Compound	Space group	Case	Method	Result	observed
ZrTi4Be5	P4/mmm	(201) face	r²SCAN	surface energy per unit area 2.6 J/m2	-
MnIr2	Cmmm	(311) face, slab: large	r²SCAN	oxygen adsorption energy calculated with the r²SCAN functional -0.30 eV; CO adsorption energy (r2SCAN) -2.24 eV; atomic oxygen adsorption energy minus CO adsorption energy from the r²SCAN meta-GGA 1.945 eV	-
W2Ni3Si	P63/mmc	-	r²SCAN	formation enthalpy -0.3 eV/atom	-
barium hexafluoroiridate(IV) (BaIrF6)	R-3	-	r²SCAN	G 25 GPa; Young's modulus 63 GPa	-
CoPd2Pt2	I4/mmm	H interstitial (H_i)	r²SCAN	H binding energy (one added atom) 0.07 eV; relaxation volume of one H interstitial 4.2 Å3; total magnetic moment of the cell with one extra H atom relative to the pristine cell -0.69 Bohr magnetons	-
Sr24CrHf3O32	P4/mmm	-	HSE	calculated band-gap energy 2.9 eV	-
InGa7Se20	Cm	(20-1) face	r²SCAN+rVV10	surface energy per unit area 0.2 J/m2	-
CuGe64	R-3m	-	GGA-PBEsol	volume per atom 23 Å³/atom	-
MgZn3O4	Cm	-	py-sc-fermi, on r²SCAN's energies with HSE06's band edges	Fermi energy EF above the valence band maximum at room temperature 0.90 eV; log₁₀(p/cm⁻³) at room temperature 5.0; log10 of the dissolved acceptor concentration in cm⁻³ 18.7	-
MgHf3N	Cmcm	-	r²SCAN	r2SCAN full-QHA average linear CTE at room temperature 8.3 ×10⁻⁶ K⁻¹; fraction of the positive contribution to thermal expansion canceled by modes with negative Grüneisen parameters at room temperature (r2SCAN) 0.00 %	-
HgCd4Te5	I-4	-	r²SCAN+rVV10	volume per atom 35 Å³/atom	-
MgGa2SiAs4	I-42m	-	r²SCAN+rVV10	G 39 GPa; Young's modulus 99 GPa	-
Ba3ZnSb2O9	P6_3/mmc	-	r²SCAN	G 46 GPa; Young's modulus 123 GPa	-
Mn2FeGe3	Cmmm	-	r²SCAN	net magnetization 1.0 Bohr magnetons per atom	-
perovskite calcium titanium trioxide	Pnma	-	py-sc-fermi, on r²SCAN's energies with HSE06's band edges	Fermi energy EF above the valence band maximum at 700 K 1.35 eV; log₁₀(p/cm⁻³) at 700 K 11.7	-
Bi7Ga16AsS32	I4	-	r²SCANh	net magnetization 0.0 Bohr magnetons per atom	-
Zn7ReO8(O2)4	P1	-	r²SCAN	bulk modulus 55 GPa	-
CuNb3O8	P2_1/c	-	r²SCAN+rVV10	volume per atom 11 Å³/atom	volume 11.67 Å³/atom (diffraction)
YBiTe3	R3m	-	HSE06+D3	calculated lowest direct bandgap 1.25 eV; calculated Eg (with SOC) 0.07 eV; density 7.06 g cm⁻³; energy above the lowest-energy combination of other phases 41 meV/atom	YBiTe3 (Bi2Te2S type, R-3m): density 6.78 g/cm³ (directly measured density)
GdGa	Cmcm	(010) surface	r²SCAN	surface energy per unit area 0.8 J/m2	-
Y7HfPd8Bi8	F-43m	(110) surface	r²SCAN	surface energy per unit area 1.1 J/m2	-
Al27BiP26	F-43m	carriers: holes	HSE06 with spin-orbit coupling where it matters, at 300 K	HSE06 hole DOS mass 1.05 m₀	-
NaBiTe2	R-3m	-	evGW0	calculated band-gap energy 1.8 eV	-
Rh2AlSi2	P-3m1	(0001) surface	the study of adsorption in HSE06 (starting from r²SCAN's structures)	ΔE_H* (HSE06) -0.034 eV	-